Simulation summary

r2SCAN run on LuTiSO6 [P312] (remark: doubtful: it includes the strain energy of another functional's geometry) finished: energy of formation = -2.41 eV per atom
PBE run on Na2TaNbO6 [R3] finished: computed smallest direct gap = 2.759 eV
LDA run on TaP [P-62m] finished: density = 10.23 g/cm³, mean distance to the nearest neighbour = 2.402 Å, lattice constant a = 6.107 Å, lattice constant c = 3.194 Å, mean distance from the P site to its 5 nearest neighbours = 2.454 Å [expt.: TaP (I41md): density = 11.1 g/cm³]
PBEsol run on Mn2Pt3Ni3 [P4mm], ε = +3% along [100], all other strain components zero finished: density of states within about 0.2 eV of the Fermi level = 1.005 states/eV per atom, spin polarisation near the Fermi level = 12.03 %, largest spin moment on one atom = 3.489 μB, energy relative to the unstrained cell = 10.78 meV/atom, uniaxial stress, positive in tension = 8.758 GPa
PBE run on Heusler MnNi2Sn finished: volume = 13.9 Å³ per atom [expt.: volume = 13.85 Å³/atom (diffraction)]
PBE+D3(BJ) run on PtSTe [P-6m2] finished: volume = 20.6 Å³ per atom
r2SCAN run on ThGeSe [I4/mmm] (remark: doubtful) finished: density of states within about 0.2 eV of the Fermi level = 0.145 states/eV per atom
PBE run on ordered Ge0.75Si0.25 [P-4m2], +0.75% strain applied along the [100] axis finished: volume = 23.1 Å³ per atom
r2SCAN run on Li2HgI4 [I-4] finished: computed band gap = 2.47 eV
rev-vdW-DF2 run on GaBAsP [R3m], -0.75% strain applied along the [1-100] axis finished: lowest optical phonon at the zone centre (negative if imaginary) = 97.68 cm⁻¹
rSCAN run on La2Rh2Cd [P4/mbm] finished: density of states within about 0.2 eV of the Fermi level = 0.641 states/eV per atom
GW (G₀W₀@PBE) run on hafnium carbide (HfC) [P63mc], -1.5% (0001) biaxial strain finished: computed smallest direct gap = 1.149 eV
PBEsol run on Cs2ZrF4Br2 [P4/mmm], +1% strain applied along the [001] axis (remark: doubtful) finished: density of states at the Fermi level = 0.388 states/eV per atom
r2SCAN run on InAl2Sb3 [P1], ε = +4.5% along [001], all other strain components zero finished: mean distance to the nearest neighbour = 2.730 Å, shortest distance from Sb to its first shell of neighbours = 2.667 Å, longest distance from Sb to its first shell of neighbours = 2.892 Å
LDA run on PbSb2Te4 [R-3m] (remark: doubtful: the gap is so narrow that the bands may be crossed or inverted) finished: computed smallest direct gap = 0.090 eV
HSE06@PBE run on ordered SnS1.5Se0.5, atomically thin sheet, strained +2% along both in-plane axes finished: computed smallest direct gap = 2.000 eV
PW91 run on CuAlTe2, sheet, +3% uniaxial strain in its plane, at right angles to a shortest lattice vector (remark: doubtful) finished: uniaxial stress, positive in tension = 1.521 N/m
GLLB-SC run on Zn2SO [Cm], +3% shear strain between [001] and [100] (remark: doubtful) finished: hole mass (harmonic mean over directions) = 0.631 m_e
r2SCAN+rVV10 run on PbSnSe3, sheet finished: density of states within about 0.2 eV of the Fermi level = 0.338 states/eV per atom
revPBE run on NiPd2Zn [P4/mmm] (remark: doubtful) finished: net moment = 0.18 μB per atom
PET-MAD-S 1.6 (machine-learned potential) run on Bi2Se3O10 [C2/c], -1.2% biaxial strain in the (001) plane finished: energy relative to the unstrained cell = 0.932 meV/atom, mean in-plane stress, positive in tension = -0.849 GPa
SevenNet-0 (machine-learned potential) run on Bi2TiAlO6 [Amm2], -2% strain applied along the [010] axis finished: volume = 12.3 Å³ per atom
GFN1-xTB (tight binding) run on Ti4CN3 [P4/mmm], +1% uniaxial strain along [001] finished: energy relative to the unstrained cell = 1.010 meV/atom, uniaxial stress, positive in tension = 2.934 GPa
r2SCAN run on TiSiC2 [P3m1], +4.5% strain applied along the [1-100] axis finished: volume = 12.0 Å³ per atom